| compound | space group | system | functional | remark | result | experiment |
|---|---|---|---|---|---|---|
| LiMgPtSn | F-43m | neutral Mg-on-Sn antisite, 32-atom cell | PBEsol | - | N(E) within ~0.4 eV of E_F 0.255 states/eV per atom | - |
| CoFe | Cmme, #67 | - | PBEsol | - | N(E) within ~0.2 eV of E_F 1.127 states/eV per atom; Fermi velocity averaged over the Fermi surface 2.704 10⁵ m/s; spin polarization P close to the Fermi level -57.50 %; largest on-site spin moment 2.419 μ_B | CoFe (Pm-3m): ordered moment 2.8 μB (for Fe, ordered alloy, approximate, neutron diffraction and magnetization) |
| SrZn₂Ag | P4/mmm, #123 | - | PBEsol | - | N(E) within ~0.2 eV of E_F 0.529 states/eV per atom; Fermi velocity averaged over the Fermi surface 5.129 10⁵ m/s | - |
| NaBiS₂ | R-3m, #166 | - | PBEsol | - | theoretical smallest valence-to-conduction band gap at the same k-point 1.511 eV | NaBiS2 (alloy, Fm-3m): band gap 1.4 eV (nanostructure, optical absorption) |
| MoSeTe | P63mc | sheet, 2 layers | HSE06@PBE | doubtful | electron affinity (EA) 3.1 eV | - |
| Y6AlGaC2 | Fm-3m | neutral Y vacancy, 30-atom cell, from the pure elements | PET-OMat-S+D3(BJ) (machine-learned potential) | - | formation energy E_f 4.0 eV | - |
| InSe | - | ultrathin sheet | PBEsol | - | cell length a 3.999 Å; b-axis length 6.920 Å; average nearest-neighbour interatomic distance 2.640 Å; vertical distance between the top and bottom atoms 5.339 Å; average nearest-neighbor distance around In (CN = 4) 2.674 Å | - |
| NiSi(010) | Pmmn, #59 | 9.8 Å film | PBEsol | - | N(E) within ~0.2 eV of E_F 0.360 states/eV per atom | - |
| TiSi | Cmmm, #65 | - | r²SCAN | doubtful: it includes the strain energy of another functional's geometry | formation enthalpy -0.5 eV atom⁻¹ | TiSi (orthorhombic, Pnma): formation enthalpy -39.2 kcal/mol |
| Na₂BiSbO₆ | R3, #146 | - | PBE | - | average electron effective mass 0.42 mₑ | - |
| Ta₃CrSe₈ | - | ultrathin sheet | r²SCAN | - | magnetic moment 0.1 μ_B/atom | - |
| MnSb | P6₃/mmc, #194 | - | r²SCAN | - | N(E) within ~0.2 eV of E_F 0.427 states/eV per atom; Fermi velocity averaged over the Fermi surface 5.858 10⁵ m/s; spin polarization P close to the Fermi level 12.15 %; largest on-site spin moment 3.464 μ_B | ordered moment 3.3 μB (powder, for Mn, 293 K, form factor extrapolated to H = 0, neutron diffraction) |
| TiS3 | P21/m | sheet, 1 layer | PBE+D3(BJ) | - | E_vac − E_VBM 5.4 eV | - |
| SrRuO₃ | Cmcm, #63 | neutral Sr vacancy (VSr), 30-atom cell | optB88-vdW | - | N(E) within ~0.4 eV of E_F 0.685 states/eV per atom | - |
| PbAs₂O₆ | P-31m, #162 | - | LDA | - | V/N 12 A^3/atom | - |
| half-Heusler TiPdSn | - | - | PBEsol | - | V/N 19 A^3/atom | - |
| Ag₄Te₃(10-11) | R-3m, #166 | 7.2 Å film | PET-MAD-S 1.6 (machine-learned potential) | - | γ_surf 0.2 J m-2 | - |
| PdAg3 | I4/mmm | (100) surface, 4.1 Å film | EAM (force field) | - | γ_surf 1.1 J m-2 | - |
| BaNCSCl | P21/m | (010) surface, 9.1 Å film | PBEsol | - | E_vac − E_VBM 5.7 eV | - |
| GeSi2 | C2/m | - | LDA | - | theoretical smallest valence-to-conduction band gap at the same k-point 0.360 eV | - |
| Mg2SnSiN4 | I-4 | - | PET-OMAD-S (machine-learned potential) | - | formation enthalpy -0.8 eV atom⁻¹ | - |
| Zn₂SSe | P3m1, #156 | - | LDA | doubtful: it includes the strain energy of another functional's geometry | formation enthalpy -0.7 eV atom⁻¹ | - |
| AlInB₂O₆ | R-3, #148 | - | LAK | - | formation enthalpy -2.7 eV atom⁻¹ | - |
| BaMn₂As₂ | I4/mmm, #139 | Sr at the Ba position (SrBa), 1 in 5 | r²SCAN | doubtful: it includes the strain energy of another functional's geometry | ΔE_sub 0.4 eV | - |
| WMoSi₄(110) | Imma, #74 | 5.9 Å film | r²SCAN+SOC | - | N(E) within ~0.2 eV of E_F 0.413 states/eV per atom | - |
| Si2N2O | Cmc21 | (010) surface, 11.1 Å film | PBE | - | theoretical smallest valence-to-conduction band gap at the same k-point 3.207 eV | - |
| α-LiGaO₂(11-20) | - | 7.3 Å film | HSE06@PBE | - | theoretical VBM–CBM gap 4.1 eV | LiGaO2 (Pna21): optical gap 5.6 eV (at an unstated temperature, on a sample made by ion exchange) |
| GaB₂As₃ | Cm, #8 | neutral As-on-Ga antisite defect (AsGa), 30-atom cell, from the pure elements | PBE | - | formation energy E_f 2.0 eV | - |
| VSnO₄(100) | Cmmm, #65 | 6.5 Å film | PBEsol | - | theoretical VBM–CBM gap 0.4 eV | - |
| HfZrO₄ | C2/m, #12 | ultrathin sheet, 1 layer | rVV10 | - | theoretical smallest valence-to-conduction band gap at the same k-point 4.650 eV | - |
| LaPd₂Zn | P6₃/mmc, #194 | - | PBEsol | - | cell length a 4.401 Å; lattice constant c 9.392 Å; mass density 8.792 g/cm3; average nearest-neighbour interatomic distance 2.723 Å; smallest interatomic separation 2.627 Å | - |
| W₃Ge₂Si₄ | Fmm2, #42 | neutral Si vacancy (VSi) (next to 4 Ge, 1 Si and 5 W), 27-atom cell | rSCAN | - | N(E) within ~0.4 eV of E_F 0.330 states/eV per atom | - |